r2SCAN predicts that the (100) surface of MgAg7Zn4 (space group Cmmm) has a WF of 4.47 eV.

r2SCAN predicts that trigonal Cd₅ZnO₆ (space group P31m) has a total magnetic moment per atom of 0.00 μB per atom.

r2SCAN gives tetragonal Sc₂TiIr₅B₂ (space group P4/mbm) a shear elastic modulus of 135 GPa and an elastic modulus of 344 GPa.

r2SCAN predicts that the orthorhombic Al₅Ge (151) surface (space group Cmmm) has a WF of 4.23 eV.

r2SCAN+rVV10 gives orthorhombic BaMg₂O₃ (space group Immm) an incompressibility of 120 GPa.

r2SCAN, against HSE06's band edges predicts that Ge on O's site in wurtzite ZnO (space group P63mc) has a defect luminescence band maximum of 0.37 eV and a classical capture barrier of 0.02 eV.

r2SCAN gives orthorhombic Cs₃IO₅ (space group Cmcm) a shear elastic modulus of 14 GPa and an elastic modulus of 36 GPa.

BEEF-vdW predicts that BaGdO2 (space group R-3m) has a formation enthalpy of -2.78 eV per atom.

r2SCAN+rVV10 predicts that cubic KBaBiWO₆ (space group F4̄3m) (remark: with spin-orbit coupling) has a ΔE vs. competing phases of 52 meV per atom.

HSE06 predicts that CaCd7O8 (space group Fmm2) has a calculated Eg of 1.38 eV.

G0W0 from r2SCAN (with r2SCAN's spin-orbit coupling added) predicts that cubic Cs₃VSe₄ (space group I4̄3m) has a smallest direct bandgap in single-shot GW (G₀W₀) with spin–orbit effects of 2.99 eV and a calculated direct QP gap minus fundamental QP gap (G_0W_0, SOC included) of 0.00 eV.

r2SCAN predicts that the (001) surface of Zr3AsTe3 (space group P21/m) has an adsorption energy of OH calculated with the r²SCAN functional of -1.24 eV.

r2SCAN gives orthorhombic TaNb₄B₆ (space group Cmmm) a formation enthalpy of -0.83 eV per atom.

the study of doping limits (r2SCAN+rVV10, against HSE06's band edges) gives rhombohedral BiScTe₃ (space group R3m) an n-type doping limit below the conduction band minimum of 0.67 eV, a p-type pinning level E_pin − E_VBM of -0.32 eV and a max(n-type doping limit below CBM, p-type doping limit above VBM) of 0.67 eV.

r2SCAN predicts that monoclinic Co₁₆Ru₄₇Cu (space group Cm) has a maximum local magnetic moment of 1.40 μ_B, a μ0M of 0.00 T and a modulus of the electron spin polarization P(EF) of 1 %.

r2SCAN predicts that monoclinic Pb₃SiO₅ (space group P2₁) has a D_calc of 8.19 g/cm³, a ΔE vs. competing phases of 5 meV per atom and a cohesive energy per atom of 4.90 eV per atom.

r2SCAN predicts that Ti₃SnC₂ MAX phase has a D_calc of 5.96 g/cm³, a cohesive energy per atom of 6.30 eV per atom and a DOS at the Fermi level of 0.334 per eV per atom. In experiments on it, the density is 5.95 g/cm³ (theoretical density from lattice parameters).

r2SCAN+rVV10 predicts that KSbO3 (space group Fd-3m) has an atomic volume of 14.3 A^3/atom. In experiments on KSbO3 (R-3), the volume is 15.11 Å³/atom (diffraction).

r2SCAN, harmonic gives rhombohedral Sr₆ScAl(BO₃)₆ (space group R3̄) a lowest zone-centre optical mode frequency calculated with r2SCAN (negative if imaginary) of 105 cm⁻¹, a maximum Γ-point phonon frequency ω_max (r²SCAN, no non-analytic term correction) of 1338 cm⁻¹, a lowest wavenumber of the cell-doubling phonons calculated with r2SCAN (negative if imaginary) of 71 cm⁻¹, a r²SCAN minimum phonon frequency (negative if imaginary, otherwise set to 0) of 0 cm⁻¹, a max. phonon freq. (r2SCAN) of 1376 cm⁻¹ and a first moment of the normalized r2SCAN phonon density of states of 489 cm⁻¹.

HSE06 gives orthorhombic Ag₃AsS₄ (space group Pmn2₁) a total magnetic moment per atom of 0.00 μB per atom.

r2SCAN gives Fe5GaAl4 (space group P4/mmm) a maximum local magnetic moment of 2.53 μ_B, a μ0M of 0.00 T, a modulus of the electron spin polarization P(EF) of 0.00 % and a magnetic energy difference ΔE = E_other − EFM (lowest-energy other order) of -119 meV per magnetic atom.

HSE06 gives monoclinic Sr₃ZrTi₂O₉ (space group C2/m) a calculated Eg of 3.58 eV.

r2SCAN gives the trigonal Ti₃MoIr₂ (112̄0) surface (space group P3̄m1) a WF of 4.59 eV.

r2SCAN predicts that orthorhombic Sr₂Al₂O₅ (space group Ima2) (remark: without LO-TO splitting) has an ω_max(Γ) of 879 cm⁻¹.

LDA predicts that Hf2Pd2Au (space group Cmcm) has a calculated Eg of 0.00 eV.

r2SCAN predicts that NbV2C2 (space group R-3m) has an atomic volume of 11.1 A^3/atom.

r2SCAN predicts that the (131) surface of BaCuSn3 (space group Cmmm) (remark: on (131), N next to Ba, H to Sn) has an E_ads(dissociated NH₃, adjacent fragments, r2SCAN) of 0.19 eV.

HSE06 predicts that orthorhombic MnFeGaO₄ (space group Imma) has a calculated Eg of 2.07 eV.

r2SCAN+rVV10 gives Al2SnTe (space group P-4m2) an atomic volume of 30.1 A^3/atom.

r2SCAN predicts that PuHgBi2 (space group P4/mmm) has a maximum local magnetic moment of 5.38 μ_B, a μ0M of 0.00 T, a modulus of the electron spin polarization P(EF) of 0.00 % and a magnetic energy difference ΔE = E_other − EFM (lowest-energy other order) of -103 meV per magnetic atom.

r2SCAN gives the (201) surface of La2O (space group P4/mmm) a surface formation energy of 0.86 J m⁻².

r2SCAN gives the tetragonal Zr₃Bi (110) surface (space group I4̄) a WF of 3.45 eV.